formula & space group & method & cell volume per atom [Å3/atom] & experimental value \\
\hline
Bi4Pd3NiZr4 & Fmm2, #42 & r²SCAN+D3(BJ) & 23.5 & - \\
LaNa2KI6 & R3, #146 & B1WC & 42.5 & - \\
barium metatantalate (BaTa2O6) & C2/m, #12 & HSE06 hybrid DFT & 15.7 & - \\
HfNi2Cu3 & P6/mmm & DFT (PBEsol) & 12.8 & - \\
hafnium diantimonide (HfSb2) & P4/nmm, #129 & r2SCAN meta-GGA & 24.2 & HfSb2 (Pnnm): volume = 24.00 Å³/atom (diffraction) \\
Rh8Ta & I4/mmm, #139 & DFT (PBEsol) & 13.9 & - \\
TlCaI3 & P21/m, #11 & rVV10 & 41.3 & - \\
Cu6Ni6Mn3Sc & R3, #146 & DFT (PBEsol) & 12.0 & - \\